Calculated properties

Within DFT (r2SCAN), TiAlO3 in R-3 (-0.5% biaxial strain in the (0001) plane) is found to have a length of lattice vector a of 4.870 Å, a c lattice constant of 13.81 Å, a volumetric mass density of 4.314 g cm⁻³, a mean nearest-neighbor separation of 1.881 Å, a shortest O–neighbor distance in the first coordination shell of 1.850 Å and a longest O–X distance (X = first-shell neighbor) of 2.101 Å. Pt3SSe2Te3 in No. 156 was studied in rVV10, where its length of lattice vector a equals 3.959 Å, its c lattice constant equals 15.67 Å, its volumetric mass density equals 9.043 g cm⁻³ and its mean nearest-neighbor separation equals 2.637 Å. YCuBC in No. 129 was studied in DFT (r2SCAN), where its length of lattice vector a equals 3.574 Å, its c lattice constant equals 7.889 Å, its volumetric mass density equals 5.776 g cm⁻³ and its mean nearest-neighbor separation equals 1.890 Å. ScInZnSe3 in Cmcm was studied in DFT (PBEsol), where its length of lattice vector a equals 3.883 Å, its unit cell dimension b equals 14.14 Å, its c lattice constant equals 10.21 Å, its volumetric mass density equals 5.473 g cm⁻³ and its mean nearest-neighbor separation equals 2.610 Å. Within DFT (r2SCAN), Hf2V3Pt in No. 166 is found to have a length of lattice vector a of 5.081 Å, a c lattice constant of 13.09 Å, a volumetric mass density of 12.00 g cm⁻³ and a mean nearest-neighbor separation of 2.703 Å. ordered CdI1.5Cl1.5 in No. 5 ((001) plane strained biaxially by +2%) was studied in DFT (PBEsol), where its length of lattice vector a equals 12.86 Å, its unit cell dimension b equals 6.610 Å, its c lattice constant equals 10.25 Å, its volumetric mass density equals 3.417 g cm⁻³, its mean nearest-neighbor separation equals 2.573 Å and its shortest Cl–neighbor distance in the first coordination shell equals 2.489 Å. Within DFT (r2SCAN), Be3ZnSe4 in No. 215 (under 10 GPa) is found to have a length of lattice vector a of 5.108 Å, a volumetric mass density of 5.087 g cm⁻³ and a mean nearest-neighbor separation of 2.195 Å. MoZn2Al in No. 123 was studied in DFT (r2SCAN), where its length of lattice vector a equals 3.764 Å, its c lattice constant equals 4.013 Å, its volumetric mass density equals 7.410 g cm⁻³, its mean nearest-neighbor separation equals 2.661 Å, its shortest Zn–neighbor distance in the first coordination shell equals 2.661 Å and its longest Zn–X distance (X = first-shell neighbor) equals 2.751 Å. Within DFT (r2SCAN), ordered SnPtS3.5Te0.5 in No. 8 is found to have a length of lattice vector a of 12.52 Å, a unit cell dimension b of 7.320 Å, a c lattice constant of 7.365 Å, a volumetric mass density of 5.822 g cm⁻³, a mean nearest-neighbor separation of 2.448 Å and a β (conventional cell) of 124.1 °. Within hybrid DFT (HSE06), Cs2KZrOF5 in I4mm is found to have a length of lattice vector a of 6.609 Å, a c lattice constant of 9.427 Å, a volumetric mass density of 4.091 g cm⁻³ and a mean nearest-neighbor separation of 2.331 Å. Within DFT (PBEsol), CrFe2Si in No. 139 (remark: doubtful: a label or description may not fit the structure that was computed) is found to have a length of lattice vector a of 3.813 Å and a c lattice constant of 5.801 Å. cubic boron arsenide (under 3 GPa) was studied in DFT (r2SCAN), where its length of lattice vector a equals 4.751 Å, its volumetric mass density equals 5.309 g cm⁻³, its mean nearest-neighbor separation equals 2.057 Å, its shortest B–neighbor distance in the first coordination shell equals 2.057 Å, its longest B–X distance (X = first-shell neighbor) equals 2.057 Å and its ΔV/V equals -2.022 %. In experiments on BAs (F-43m) at ambient pressure, a = 4.777 Å and the density is 5.22 g/cm³. Within DFT (r2SCAN), ordered PbCdSe0.5Te1.5 in No. 6 is found to have a length of lattice vector a of 7.722 Å, a unit cell dimension b of 4.463 Å, a c lattice constant of 8.487 Å, a volumetric mass density of 6.554 g cm⁻³, a mean nearest-neighbor separation of 2.840 Å and a β (conventional cell) of 107.5 °. SrNi2Si2 in No. 139 was studied in DFT (r2SCAN), where its length of lattice vector a equals 4.060 Å, its c lattice constant equals 10.17 Å, its volumetric mass density equals 5.175 g cm⁻³, its mean nearest-neighbor separation equals 2.478 Å and its average distance from Si to its 4 nearest neighbors equals 2.291 Å. CuAl2-type AgIn2 was studied in DFT (PBEsol), where its length of lattice vector a equals 6.827 Å, its c lattice constant equals 5.600 Å, its volumetric mass density equals 8.588 g cm⁻³ and its mean nearest-neighbor separation equals 2.892 Å. Measurements on AgIn2 (I4/mcm) find a = 6.869, c = 5.604 Å (tetragonal). Within DFT (PBEsol), MgRuO4F in No. 12 (remark: doubtful) is found to have a length of lattice vector a of 8.386 Å. BaFe2P2 in No. 139 was studied in DFT (PBEsol), where its length of lattice vector a equals 3.774 Å, its c lattice constant equals 12.07 Å, its volumetric mass density equals 6.006 g cm⁻³, its mean nearest-neighbor separation equals 2.402 Å and its average distance from Ba to its 22 nearest neighbors equals 3.551 Å. When it is measured, a = 3.84, c = 12.442 Å. MgPb2Se3 in No. 164 was studied in DFT (PBEsol), where its length of lattice vector a equals 4.157 Å, its c lattice constant equals 10.31 Å, its volumetric mass density equals 7.269 g cm⁻³, its mean nearest-neighbor separation equals 2.907 Å, its shortest Mg–neighbor distance in the first coordination shell equals 2.796 Å and its longest Mg–X distance (X = first-shell neighbor) equals 2.796 Å. In2AlN3 in No. 156 (under 15 GPa) was studied in DFT (r2SCAN), where its length of lattice vector a equals 3.282 Å, its c lattice constant equals 8.209 Å, its volumetric mass density equals 6.475 g cm⁻³, its mean nearest-neighbor separation equals 1.968 Å, its shortest Al–neighbor distance in the first coordination shell equals 1.814 Å and its longest Al–X distance (X = first-shell neighbor) equals 1.963 Å. CdZnSnSe4 in I-4 (+1% biaxial strain in the (001) plane) was studied in DFT (r2SCAN), where its length of lattice vector a equals 5.900 Å, its c lattice constant equals 11.15 Å, its volumetric mass density equals 5.240 g cm⁻³, its mean nearest-neighbor separation equals 2.511 Å, its shortest Zn–neighbor distance in the first coordination shell equals 2.470 Å and its longest Zn–X distance (X = first-shell neighbor) equals 2.470 Å. Within hybrid DFT (HSE06), K2NaSb in No. 216 is found to have a length of lattice vector a of 8.127 Å, a volumetric mass density of 2.759 g cm⁻³ and a mean nearest-neighbor separation of 3.519 Å. Within HSE06+D3, CS14 in No. 166 (under 1.5 GPa) is found to have a length of lattice vector a of 10.54 Å, a c lattice constant of 11.21 Å, a volumetric mass density of 2.128 g cm⁻³, a mean nearest-neighbor separation of 1.934 Å, a shortest S–neighbor distance in the first coordination shell of 1.541 Å and a longest S–X distance (X = first-shell neighbor) of 2.033 Å. Measurements on CS14 (R-3m) at ambient pressure find a = 10.668, c = 11.551 Å (diffraction). MgPb2SSe2 in No. 164 was studied in DFT (r2SCAN), where its length of lattice vector a equals 4.139 Å, its c lattice constant equals 10.31 Å, its volumetric mass density equals 6.824 g cm⁻³ and its mean nearest-neighbor separation equals 2.883 Å. potassium dichloroiodate in No. 194 was studied in hybrid DFT (HSE06), where its length of lattice vector a equals 5.043 Å, its c lattice constant equals 15.58 Å, its volumetric mass density equals 2.293 g cm⁻³ and its mean nearest-neighbor separation equals 2.717 Å.